First-principles data

## tetragonal Al2GaInN4 (I-42m), (001) plane strained biaxially by +2.4%, remaining dimensions unchanged
GW (G0W0 from r2SCAN) results
calculated minimum direct band gap: 2.991 eV

## cubic magnesium silicide, biaxially strained by +1% in the (111) plane
LDA results
remark: doubtful: the gap is so narrow that the bands may be crossed or inverted
calculated minimum direct band gap: 1.625 eV
expt.: unstrained Mg2Si (Fm-3m): smallest direct gap 2.17 eV

## M'-yttrium tantalate, biaxially strained by -2% in the (100) plane
optB88-vdW results
calculated minimum direct band gap: 4.470 eV
expt.: unstrained YTaO4 (C2/c): band gap 5.0 eV (transmittance)

## monoclinic Cd2Pb2S3Te (Pm)
HISS results
calculated minimum direct band gap: 2.296 eV
reciprocal of the direction-averaged inverse hole effective mass: 0.593 m0
VRH shear modulus G: 10.28 GPa
Hill Young's modulus EH: 28.20 GPa
ν (Hill average): 0.371
aggregate compressional wave velocity VP: 2.902 km/s